DFT results

Within PBEsol, TiAl3-type Pd3In (I4/mmm, No. 139) (+2.25% strain along [110], no Poisson relaxation) is found to have a calculated electronic band gap of 0.0 eV.

Rb2Li2ThO4 (C2/m, No. 12) was studied in r2SCAN, where its calculated electronic band gap equals 3.3 eV.

Within GW (G0W0@r²SCAN), In2Al3As5 (R3m, No. 160) is found to have a calculated electronic band gap of 1.7 eV.

Within HSE06, KTaO3 (R-3) is found to have a calculated electronic band gap of 6.2 eV. Measurements on KTaO3 (perovskite, Pm-3m) find a band gap of 3.5 eV (approximate).

6H-silicon carbide ((10-10) biaxial strain, ε_∥ = +1%, ε_⊥ = 0) was studied in PBEsol, where its calculated electronic band gap equals 1.8 eV. In the lab, unstrained SiC (6H, P63mc) shows a band gap of 3.02 eV.

Within HSE06, CoPt4 (I4/mmm, No. 139) is found to have a calculated electronic band gap of 0.0 eV.

AgInTe2 (silver indium telluride) (I-42m, No. 121) (+1% (110) biaxial strain) was studied in GW (G0W0@r²SCAN), where its calculated electronic band gap equals 1.8 eV. Experiment gives unstrained AgInTe2 (I-42d) a band gap of 0.96 eV.

Within r²SCAN-L, W3Mo5 (P4/mmm) (on the lattice of W3Cr5) is found to have a calculated electronic band gap of 0.0 eV.

Within PBEsol, Ta2TiMoP4 (P3m1, No. 156) is found to have a calculated electronic band gap of 0.0 eV.

RbHgScF6 (P312, No. 149) (+2.4% strain along [11-20], no Poisson relaxation) was studied in PBEsol, where its calculated electronic band gap equals 3.4 eV.

Within DD-RSH-CAM, Ag3TiF7 (R3m) is found to have a calculated electronic band gap of 5.6 eV.

Within HISS, CuAgB2S2Se2 (C2, No. 5) (+0.8% (010) biaxial strain) is found to have a calculated electronic band gap of 3.0 eV.

TiSi4C5 (Imm2, No. 44) was studied in r2SCAN, where its calculated electronic band gap equals 1.5 eV.

KTlS3 (Cmc2_1, No. 36) (sheared by +2.25% between the [001] and [010] axes) was studied in GW (G0W0@HSE06), where its calculated electronic band gap equals 2.3 eV.

Sr2TaNO3 (Cmcm) (-1.2% biaxial strain in the (010) plane) was studied in HSE06, where its calculated electronic band gap equals 1.9 eV.

Within B1WC, kesterite-type CZTS (uniaxially strained by -1.5% along [001]) is found to have a calculated electronic band gap of 1.2 eV.

Within AM05, Ba2SrAl2As4 (C2/m, No. 12) (in the unit cell of Ba2CaAl2As4) (remark: doubtful: the gap is so narrow that the bands may be crossed or inverted) is found to have a calculated electronic band gap of 0.1 eV.

Within HSE06, TiAu (P4/mmm, No. 123) is found to have a calculated electronic band gap of 0.0 eV.

Within LDA, ZrPt2S5Se (P3m1) is found to have a calculated electronic band gap of 0.3 eV.

Within DD-r²SCANH, double perovskite barium indium tantalate is found to have a calculated electronic band gap of 6.7 eV.

Within sX-LDA, Li5CuO4 (C2/m, No. 12) (-0.5% (100) biaxial strain) is found to have a calculated electronic band gap of 2.8 eV.

MgHgZn2Se4 (P-4m2, No. 115) (-3% (001) biaxial strain) was studied in HSE06, where its calculated electronic band gap equals 1.6 eV.

Within HSEsol, Sn2PbSi (P-6m2, No. 187) (uniaxially strained by -3% along [0001]) is found to have a calculated electronic band gap of 0.0 eV.

CdHg3Sb4As4 (R3m, No. 160) was studied in PBEsol, where its calculated electronic band gap equals 0.0 eV.